DFT results

We ran GGA-PBE on wurtzite BAs (P63mc) (+2% (0001) biaxial strain, out-of-plane dimension fixed) (remark: without LO-TO splitting) and found that its highest-frequency Γ mode without LO–TO splitting is 669 cm^-1. Experiment gives unstrained BAs (zinc blende, F-43m) a highest zone-centre phonon of 697.7 cm⁻¹ (single crystal, Raman spectroscopy). We ran DFT-LDA on tiemannite (HgSe) (-0.75% equibiaxial strain in (001)) and found that its strain energy per atom is 0.370 meV atom⁻¹ and its average in-plane normal stress (+ tensile, − compressive) is -0.293 GPa.